Crystal, Space group, Functional, Result, experiment
tetragonal AgAlSi2S6, P-4n2, PBE, density 2.60 g/cc; decomposition energy ΔE_d (compound minus competing phases) 39 meV atom⁻¹; cohesive energy of the solid 4.02 eV atom⁻¹, -
orthorhombic AgAsTeO6, Imma, r2SCAN, density 5.68 g/cc; decomposition energy ΔE_d (compound minus competing phases) 73 meV atom⁻¹; cohesive energy of the solid 3.70 eV atom⁻¹, -
orthorhombic ZrGe2 (zirconium digermanide), Cmcm, PBE, volume per atom 18.5 Å3/atom, volume = 17.78 Å³/atom (diffraction)
Na2HgSnS4, Pmn21, PBE, E_f -0.67 eV atom⁻¹, -